formula	symmetry	theory	cell volume per atom [Å³/atom]	observed
cubic YScMg6	P-43m	DFT (r2SCAN)	24.4	-
orthorhombic CaO3	Aea2	r2SCAN+rVV10	11.9	-
Ba2RhPd	Pmma	DFT (r2SCAN)	30.8	-
monoclinic Na2ZnNiO4	P2/c	r2SCANh	9.9	-
monoclinic La4FeIr5	C2/m	DFT-PBEsol	21.0	-
alpha′-FeCo	-	OFR2	11.1	volume 11.66 Å³/atom (diffraction)
tetragonal HfNF	P4/mmm	r2SCAN+rVV10	13.1	-
trigonal Bi2MgCdZnBr12	P312	DFT (r2SCAN)	32.2	-